Calculated properties

BaTaO₃ (No. 221) by isotropic Eliashberg theory in PBEsol => isotropic Eliashberg Tc 0.0 K
Pb5O3(CO3)2 (P21/c) by DFT-HSE06 => computed band gap 4.05 eV
LaBiOS2 (P21/m) by r2SCAN+rVV10 => crystal density 6.22 g/cc, signed distance to the hull of all other phases (positive above) -6 meV atom⁻¹, energy of cohesion 5.14 eV atom⁻¹
NiZrN (P4/nmm) by DFT-r2SCAN => crystal density 7.61 g/cc, signed distance to the hull of all other phases (positive above) 87 meV atom⁻¹, energy of cohesion 6.26 eV atom⁻¹, N(EF) 0.52 per eV per atom
K₂AuBi (No. 63) by r2SCAN with spin-orbit coupling => r2SCAN spin splitting at the valence band maximum 0.000 meV, Rashba parameter at the VBM (r2SCAN) 0.00 eV Å, r2SCAN spin splitting at the conduction band minimum 0.000 meV, αR (CBM, r2SCAN) 0.00 eV Å, ΔE_valley (VBM, r2SCAN) 0.000 meV
Rb₂KO(NO₂) (No. 108) by DFT-r2SCAN => cell volume per atom 21.2 Å3/atom
Li₂MnP₂ (No. 164) by DFT-r2SCAN => current spin polarization 79 %, smallest principal plasma frequency 2.00 eV, maximum plasma frequency over all directions 2.53 eV, resistivity × mean free path (ρλ) 45.5 10⁻¹⁶ Ω m², ρ0λ along the optimal transport axis 35.7 10⁻¹⁶ Ω m², (ρλ)_max (worst axis) 52.8 10⁻¹⁶ Ω m²
Ba₂H (No. 115) by r2SCAN with spin-orbit coupling => r2SCAN average energy separation of spin-split bands at the Fermi level 17 meV
Ga₄GeSiTe₂ (No. 82) by the Wannier-Mott model (on r2SCAN's masses and permittivity) => exciton radius in the hydrogenic Wannier-Mott model 155.7 Å, Wannier-Mott exciton binding energy 0.004 eV
YHg (No. 221) by DFT-r2SCAN => crystal density 9.45 g/cc, signed distance to the hull of all other phases (positive above) -50 meV atom⁻¹, energy of cohesion 2.88 eV atom⁻¹, N(EF) 0.67 per eV per atom
ThPd₂Si₂ (No. 139) by DFT-r2SCAN => cell volume per atom 17.9 Å3/atom
Cs3Au3P2 (R-3m) by r2SCAN+rVV10 => crystal density 6.99 g/cc, energy of cohesion 3.21 eV atom⁻¹
LiSb₂O₃I (No. 150) by DFT-HSE06 => computed band gap 3.28 eV
fergusonite lanthanum niobate (No. 15) by an optimally tuned hybrid with spin-orbit coupling => computed band gap 5.94 eV; vs measured: band gap 4.35 eV (monoclinic fergusonite, powder, UV-vis diffuse reflectance)
In4Sn (I4/m) by DFT-PBEsol => net spin moment 0.00 μB per atom
AlSiSe₃ (No. 162) by r2SCAN+D4 => net spin moment 0.00 μB per atom